Computed values

With DFT (LDA), we obtain for C₇H₈N₄Te (P2₁) a calculated direct gap E_g,dir of 1.651 eV.
Calculations on Hf2C (P-3m1) with hybrid DFT (HSE06) yield a volume per atom of 16.6 Å3/atom.
With SevenNet-0 (machine-learned potential), we obtain for HgBe4S5 (I-4) a polycrystalline shear modulus in the Voigt-Reuss-Hill approximation of 38.05 GPa, an isotropic Young's modulus in the Voigt–Reuss–Hill (VRH) scheme of 97.31 GPa, a C11 of 116.7 GPa, a C12 of 47.04 GPa, a C13 of 55.21 GPa and a C33 of 111.4 GPa.
With DFT-PBEsol, we obtain for LaNi₂In (R3̄m) a density of states N(E) averaged over approximately E_F ± 0.2 eV of 0.737 states/eV per atom, an average v_F of 3.955 10⁵ m/s and an E − E(Pmma) of 66.10 meV atom⁻¹.
With DFT (r2SCAN), we obtain for MgVF₆ (C2/m) ((100) plane strained biaxially by -2%) a largest local magnetic moment (spin contribution) of 0.842 μB, a strain energy per atom of 3.303 meV atom⁻¹ and a mean biaxial stress (tension positive) of -2.119 GPa.
With DFT-PBEsol, we obtain for C15 PuPt₂ (remark: doubtful: the average over energy may be far from the value at the Fermi level itself, and can even change the other way) a density of states N(E) averaged over approximately E_F ± 0.2 eV of 2.665 states/eV per atom.
With DFT (LDA), we obtain for BaAl₂PbO₆ (R3̄) a CBM effective mass of 0.48 m_e.
With PET-OMat-S (machine-learned potential), we obtain for Ni₂Cu₂Sn₃ (Amm2) a polycrystalline shear modulus in the Voigt-Reuss-Hill approximation of 29.26 GPa, an isotropic Young's modulus in the Voigt–Reuss–Hill (VRH) scheme of 78.67 GPa, a VRH Poisson's ratio of 0.344, a speed of sound (longitudinal, polycrystalline) of 3.869 km s⁻¹, a shear sound speed (polycrystalline) of 1.885 km s⁻¹ and a Θ_D (elastic) of 243.8 K.
With revTPSS, we obtain for Co₅Ag₃ (Pmm2) (remark: doubtful: it includes the strain energy of another functional's geometry) a formation energy per atom of 0.40 eV/atom.
With DFT (r2SCAN), we obtain for TaNbO5 (Pm) (+2.4% biaxial strain in the (001) plane, other dimensions held) a mean nearest-neighbour (NN) spacing of 1.958 Å, a smallest first-neighbour distance of tantalum of 1.952 Å and a longest center-to-vertex distance in the Ta coordination polyhedron of 2.162 Å.
With DFT-PBEsol, we obtain for rhombohedral LaAlO₃ a strong-absorption onset (α = 10 μm⁻¹) of 4.865 eV, a spectral reflectance at 589 nm of 14.88 %, a refractive index n (λ = 589 nm) of 2.256, a k at 589 nm of 0.000, a refractive index n (λ = 193 nm) of 2.431 and a k at 193 nm of 0.662. Measurements on it find a refractive index of 2 (at 1240 nm, spectroscopic ellipsometry).
Calculations on Cd₃ZnS₂Te₂ (Pm) with PBE0 yield a calculated VBM–CBM gap of 1.73 eV.
Calculations on Ag4SiGeS6 (P1) (+2% uniaxial strain along [100], other dimensions held) with DFT-PBEsol yield a CBM effective mass of 0.14 m_e.
Calculations on C10H4Cl2N2S (P-1) (at 3 GPa) with HSE06+D3 (remark: doubtful) yield a CBM effective mass of 1.75 m_e.
With DFT-PBEsol, we obtain for KH₂PO₃Se (Cm) a volume per atom of 14.7 Å3/atom.
With r2SCAN+D3(BJ), we obtain for NbF₅ (P4/n) (at 4.5 GPa) a volume per atom of 11.6 Å3/atom. When NbF5 (C2/m) at ambient pressure is measured, the volume is 14.72 Å³/atom (diffraction).
Calculations on Ca₆SnSiO₂ (P4/mmm) ((110) plane strained biaxially by +1.2%) with DFT (r2SCAN) yield a strain energy per atom of 2.490 meV atom⁻¹ and a mean biaxial stress (tension positive) of 1.647 GPa.
Calculations on Sb₆S₄Se₂Te₃ (Cm) with TASK yield a calculated VBM–CBM gap of 0.72 eV.
With DFT (r2SCAN), we obtain for Pd₆AuCu (P4/mmm) (-2.4% [001] uniaxial strain) (remark: doubtful) a density of states N(E) averaged over approximately E_F ± 0.2 eV of 0.965 states/eV per atom.
Calculations on CF₄ phase II with HSE06+D3 yield a volume per atom of 13.4 Å3/atom. Experiment gives it a volume of 13.32 Å³/atom (diffraction).
With rev-vdW-DF2, we obtain for Ga₃Se₂S (P3m1) (at 8 GPa) a volume per atom of 20.3 Å3/atom.
With TASK, we obtain for Sr₂HfSnSe₆ (P4mm) a density of states N(E) averaged over approximately E_F ± 0.2 eV of 0.351 states/eV per atom.
With DFT (LDA), we obtain for Ge₂CdBr₆ (P3̄1m) (remark: without LO-TO splitting) a highest Γ-point phonon frequency of 205 cm^-1.
With DFT-PBEsol, we obtain for TiMoAs₂ (Pmc2₁) a lattice parameter a of 3.342 Å, a b of 6.435 Å, a lattice parameter c of 6.031 Å, a crystal density of 7.519 g/cm³ and a mean nearest-neighbour (NN) spacing of 2.499 Å.